Within r2SCAN, Cu5Au5Sn2 in P2 (at 2.5 GPa) is found to have a maximum first-shell bond length around tin of 2.949 angstrom and a volume change of -1.806 %.

Within r2SCAN, Ba2RuCdO6 in Fm-3m, cubic (lattice parameters set to Ba2RuZnO6 values) is found to have a DOS within ~0.2 eV of EF of 0.509 states/eV per atom, a spin polarisation of the electronic states near the Fermi level of 100 % and a largest on-site spin moment of 1.163 Bohr magnetons.

scheelite-type calcium molybdate in I41/a, tetragonal (applied [110]–[001] shear of +4.5%) was studied in GW (G0W0@PBE), where its computed energy gap equals 5.6 eV. In experiments on unstrained CaMoO4 (I41/a), the band gap is 3.87 eV (powder, optical band gap).

Within r2SCAN+SOC, Hf2WAl2Ga in C2/m is found to have a computed energy gap of 0.0 eV.

ZrNb2Mn3 in I4/mmm was studied in r2SCAN, where its cell volume per atom equals 15 Å³ per atom.

NiIrSn8 in C222, orthorhombic was studied in PBEsol, where its cell volume per atom equals 22 Å³ per atom.

Within r2SCAN, Li2ZnNiF7 in Ima2, orthorhombic is found to have a net magnetization of 0.0 μ_B/atom.

Within PBEsol, RbNa5As2 in P3m1 (remark: without LO-TO splitting) is found to have a top zone-centre optical mode of 216 cm^-1.

Within PET-OMat-S (machine-learned potential), TlIrS2 in P63/mmc, hexagonal is found to have a cell volume per atom of 21 Å³ per atom.

Within r2SCAN, Ir4Hg3Si in I4/mmm, tetragonal is found to have a cell volume per atom of 16 Å³ per atom.

Co8P8Te5Se3 in P1, triclinic (-2% (001) biaxial strain) was studied in HSE06, where its maximum first-shell bond length around selenium equals 2.545 angstrom.

CsIF2 in P63/mmc, hexagonal was studied in BEEF-vdW (remark: without LO-TO splitting), where its top zone-centre optical mode equals 427 cm^-1.

TiV3Co8 in P-4m2, tetragonal was studied in PBEsol, where its cell volume per atom equals 11 Å³ per atom.

Zr4NiGaN2 in P-6m2 (-1.5% biaxial strain in the (0001) plane) was studied in r2SCAN, where its cell volume per atom equals 15 Å³ per atom.

Within PBEsol, Nb3Ru5Ni4 in Pmmm, orthorhombic is found to have a DOS within ~0.4 eV of EF of 0.838 states/eV per atom.

C6H8N2O2 in P21/c, monoclinic (at 8 GPa) was studied in r2SCAN+D3(BJ), where its wavenumber of the lowest-lying optical phonon at the Brillouin zone centre (negative if imaginary) equals 87.30 cm^-1.

Hf2TaS5Te in P3m1, trigonal was studied in PBEsol+SOC, where its DOS within ~0.2 eV of EF equals 0.376 states/eV per atom.

Y2GeC in P63/mmc, hexagonal was studied in MS0, where its cell volume per atom equals 21 Å³ per atom.

WOs2Ni in P4/mmm, tetragonal was studied in PBEsol, where its bulk modulus K equals 354 GPa.

Ag5Cu3 in P2/m (-0.8% biaxial strain in the (001) plane) was studied in HISS, where its computed energy gap equals 0.0 eV.

Within r2SCAN, Hf4Co2Cu in R-3m (+1.2% uniaxial strain along [0001]) is found to have a DOS within ~0.2 eV of EF of 0.881 states/eV per atom, a strain energy per atom of 0.765 meV/atom and a uniaxial stress (+ tensile, − compressive) of 1.155 GPa.

EuCa6 in R-3 (+2.4% biaxial strain in the (0001) plane, other dimensions held) was studied in HSE06, where its computed energy gap equals 0.0 eV.

Within HSE06+D3, Hf4SnS9Se in P3m1, trigonal (at 4 GPa) is found to have a computed lowest direct band-gap energy E_dir of 2.163 eV and a directional harmonic mean hole mass ⟨1/mh*⟩⁻¹ of 0.315 m_0.

Within GAM, TaWSe5 in C2/c is found to have a formation energy from the elements of 0.3 eV atom⁻¹.